crystal & space group & system & method & result & measured \\
\hline
Nb$_{6}$CN$_{2}$ & P312 & - & PBEsol & lattice constant a 5.300 Å; lattice constant c 4.929 Å; density 8.274 g/cm³; mean distance to the nearest neighbour 2.151 Å & - \\
NiFe$_{4}$ & Fmmm & -1% biaxial strain in the (001) plane & PBEsol & lattice constant a 2.808 Å; lattice constant b 3.865 Å; lattice constant c 19.72 Å; density 8.754 g/cm³; mean distance to the nearest neighbour 2.389 Å; shortest distance from Ni to its first shell of neighbours 2.389 Å & - \\
trigonal Se & P3$_{2}$21 & -2.4% biaxial strain in the (0001) plane & PBE+D3(BJ) & lattice constant a 3.964 Å; lattice constant c 5.204 Å; density 5.556 g/cm³; mean distance to the nearest neighbour 2.457 Å; shortest distance from Se to its first shell of neighbours 2.457 Å; longest distance from Se to its first shell of neighbours 2.457 Å & unstrained Se (P3121): a = 4.36, c = 4.95 Å (298 K, crystalline); unstrained Se (α, blue, hexagonal, P3121): density 4.79 g/cm³ (293 K) \\
ordered Ge$_{0.5}$Si$_{2.5}$N$_{4}$ & I$\bar{4}$ & - & PBEsol & lattice constant a 6.501 Å; lattice constant c 6.548 Å; density 3.901 g/cm³; mean distance to the nearest neighbour 1.750 Å; shortest distance from Ge to its first shell of neighbours 1.834 Å; longest distance from Ge to its first shell of neighbours 1.834 Å & - \\
NbCoBa$_{3}$O$_{7}$ & Aea2 & - & PBE+U & lattice constant a 5.730 Å; lattice constant b 5.730 Å; lattice constant c 22.73 Å & - \\
CuAgLa$_{2}$Si$_{2}$ & P$\bar{6}$m2 & +1.6% uniaxial strain along [0001] & PBEsol & lattice constant a 4.228 Å; lattice constant c 8.536 Å; density 6.352 g/cm³; mean distance to the nearest neighbour 2.690 Å; shortest distance from Si to its first shell of neighbours 2.441 Å; longest distance from Si to its first shell of neighbours 2.441 Å & - \\
δ-Al$_{3}$Pd$_{2}$ & P$\bar{3}$m1 & - & PBEsol & lattice constant a 4.200 Å; lattice constant c 5.164 Å; density 6.183 g/cm³; mean distance to the nearest neighbour 2.532 Å & a = 4.21, c = 5.15 Å, density 6.132 g/cm³ (X-ray) \\
Fe$_{5}$BeO$_{8}$ & F$\bar{4}$3m & - & PBE+U & lattice constant a 8.299 Å & - \\
VLaO$_{3}$ & Pm$\bar{3}$m & at 2 GPa & PBE & lattice constant a 3.902 Å; density 6.645 g/cm³; mean distance to the nearest neighbour 2.113 Å; mean distance from the V site to its 6 nearest neighbours 1.951 Å & VLaO3 (perovskite, Pm-3m) at ambient pressure: a = 3.91 Å \\
Bi5SbSe4Te5 & Cm & -1.2% biaxial strain in the (001) plane & PBE+D3(BJ) & lattice constant a 21.85 Å; lattice constant b 4.209 Å; lattice constant c 11.07 Å; density 7.675 g/cm³; mean distance to the nearest neighbour 2.949 Å; shortest distance from Sb to its first shell of neighbours 2.961 Å & - \\
NiPt$_{2}$CoSi$_{4}$ & Pm & - & PBE & lattice constant a 5.321 Å; lattice constant b 3.479 Å; lattice constant c 5.902 Å; density 9.426 g/cm³; mean distance to the nearest neighbour 2.336 Å; β of the conventional cell 90.55 ° & - \\
BiCo$_{3}$InS$_{2}$ & R$\bar{3}$m & +1.5% biaxial strain in the (0001) plane & PBEsol & lattice constant a 5.428 Å; lattice constant c 13.12 Å; density 8.405 g/cm³; mean distance to the nearest neighbour 2.307 Å; shortest distance from In to its first shell of neighbours 2.690 Å; longest distance from In to its first shell of neighbours 2.690 Å & - \\
Ni & - & - & PBE & lattice constant a 3.517 Å; density 8.960 g/cm³; mean distance to the nearest neighbour 2.487 Å & a = 3.52 Å, density 8.908 g/cm³ (ccp, 293 K) \\
InPd$_{2}$Ni$_{2}$Au$_{2}$Ge & P3m1 & at 1.5 GPa & PBEsol & lattice constant a 2.888 Å; lattice constant c 33.47 Å; density 12.53 g/cm³; mean distance to the nearest neighbour 2.576 Å; shortest distance from Pd to its first shell of neighbours 2.578 Å; longest distance from Pd to its first shell of neighbours 2.888 Å & - \\
Al$_{3}$CoIr$_{2}$ & C2/m & - & PBEsol & lattice constant a 12.46 Å; lattice constant b 4.158 Å; lattice constant c 7.233 Å; density 11.36 g/cm³; mean distance to the nearest neighbour 2.510 Å; β of the conventional cell 125.2 ° & - \\
Hf$_{4}$N$_{3}$ & I4/mmm & -1% biaxial strain in the (001) plane & r²SCAN & lattice constant a 4.470 Å; lattice constant c 9.152 Å; density 13.73 g/cm³; mean distance to the nearest neighbour 2.217 Å; shortest distance from Hf to its first shell of neighbours 2.193 Å; longest distance from Hf to its first shell of neighbours 2.288 Å & - \\
WCoBa$_{2}$S$_{6}$ & Fm$\bar{3}$m & at 8 GPa & PBE & lattice constant a 9.238 Å; density 5.980 g/cm³; mean distance to the nearest neighbour 2.478 Å; mean distance from the Ba site to its 12 nearest neighbours 3.266 Å & - \\
raspite-type WPbO$_{4}$ & - & +1% uniaxial strain along [100] & PBE & lattice constant a 5.754 Å; lattice constant b 5.066 Å; lattice constant c 13.90 Å; density 7.926 g/cm³; mean distance to the nearest neighbour 1.943 Å; shortest distance from W to its first shell of neighbours 1.791 Å & WPbO4 (P21/c): a = 5.566 Å (single crystal, single-crystal X-ray diffraction, on the paper's own axes); unstrained WPbO4 (monoclinic, P21/c): density 8.46 g/cm³ \\
HfSiO$_{4}$ & F$\bar{4}$3m & at 1.5 GPa & PBEsol & lattice constant a 8.165 Å; density 3.302 g/cm³; mean distance to the nearest neighbour 1.670 Å; mean distance from the Hf site to its 4 nearest neighbours 1.915 Å & HfSiO4 (tetragonal, I41/amd) at ambient pressure: density 7 g/cm³ (298 K) \\
NbN & Fm-3m & - & PBE & lattice constant a 4.424 Å; density 8.199 g/cm³; mean distance to the nearest neighbour 2.212 Å & a = 4.388 Å (δ, NaCl type, N-deficient, NbN0.88-NbN0.98), density 8.4 g/cm³ (fcc, 298 K) \\
CdHgZn2Se4 & P3m1 & - & PBEsol & lattice constant a 4.135 Å; lattice constant c 13.73 Å; density 6.202 g/cm³; mean distance to the nearest neighbour 2.515 Å; shortest distance from Cd to its first shell of neighbours 2.599 Å; longest distance from Cd to its first shell of neighbours 2.619 Å & - \\
In3AlAs4 & R3m & -0.8% biaxial strain in the (0001) plane & PBEsol & lattice constant a 4.200 Å; lattice constant c 41.69 Å; density 5.249 g/cm³; mean distance to the nearest neighbour 2.556 Å; shortest distance from In to its first shell of neighbours 2.601 Å; longest distance from In to its first shell of neighbours 2.644 Å & - \\
Ni$_{3}$Er$_{2}$Si$_{5}$ & Ibam & - & PBE & lattice constant a 9.571 Å; lattice constant b 11.06 Å; lattice constant c 5.611 Å & - \\
LaMnSi2 & Cmcm & +2.4% biaxial strain in the (100) plane & PBE & lattice constant a 4.078 Å; lattice constant b 18.15 Å; lattice constant c 4.123 Å; density 5.441 g/cm³; mean distance to the nearest neighbour 2.596 Å; shortest distance from Mn to its first shell of neighbours 2.405 Å & LaMnSi2 (Cmcm): a = 4.191, b = 17.68, c = 4.073 Å (powder X-ray diffraction, on the paper's own axes) \\
Ag$_{3}$Ca$_{3}$P$_{2}$As & P$\bar{6}$ & - & PBEsol & lattice constant a 6.987 Å; lattice constant c 4.173 Å; density 5.465 g/cm³; mean distance to the nearest neighbour 2.734 Å; shortest distance from Ag to its first shell of neighbours 2.641 Å; longest distance from Ag to its first shell of neighbours 3.308 Å & - \\
Cu$_{2}$NiCo$_{2}$ & P3m1 & +1.5% uniaxial strain along [0001] & PBEsol & lattice constant a 2.465 Å; lattice constant c 20.60 Å; density 9.305 g/cm³; mean distance to the nearest neighbour 2.448 Å; shortest distance from Ni to its first shell of neighbours 2.435 Å; longest distance from Ni to its first shell of neighbours 2.492 Å & - \\
MgLa2BiO6 & R-3 & at 4 GPa & PBEsol & lattice constant a 5.851 Å; lattice constant c 13.68 Å; density 7.458 g/cm³; mean distance to the nearest neighbour 2.120 Å; shortest distance from La to its first shell of neighbours 2.330 Å; longest distance from La to its first shell of neighbours 2.330 Å & - \\
NiFe$_{3}$B$_{4}$ & Imm2 & +2.4% biaxial strain in the (010) plane & PBEsol & lattice constant a 2.982 Å; lattice constant b 2.843 Å; lattice constant c 15.02 Å; density 7.031 g/cm³; mean distance to the nearest neighbour 1.969 Å; shortest distance from Ni to its first shell of neighbours 2.123 Å & - \\
defect chalcopyrite In$_{2}$ZnTe$_{4}$ & - & +0.5% biaxial strain in the (001) plane & LDA & lattice constant a 6.070 Å; lattice constant c 12.11 Å; density 5.995 g/cm³; mean distance to the nearest neighbour 2.673 Å; shortest distance from Zn to its first shell of neighbours 2.626 Å; longest distance from Zn to its first shell of neighbours 2.626 Å & unstrained In2ZnTe4 (I-4): a = 6.12 Å (x-ray diffraction); unstrained In2ZnTe4 (defect chalcopyrite, I-4): density 5.83 g/cm³ \\
Ni$_{3}$PtGeSi$_{3}$ & Pm & +2.4% biaxial strain in the (001) plane & PBE & lattice constant a 5.477 Å; lattice constant b 3.536 Å; lattice constant c 5.662 Å; density 7.998 g/cm³; mean distance to the nearest neighbour 2.353 Å; shortest distance from Si to its first shell of neighbours 2.293 Å & - \\
BaMn3Sn6 & Cmcm & - & PBE & lattice constant a 8.172 Å; lattice constant b 26.70 Å; lattice constant c 4.378 Å & - \\
Ti$_{2}$ZrBa$_{3}$O$_{9}$ & P4/mmm & - & PBEsol & lattice constant a 4.070 Å; lattice constant c 12.11 Å; density 6.149 g/cm³; mean distance to the nearest neighbour 2.164 Å & - \\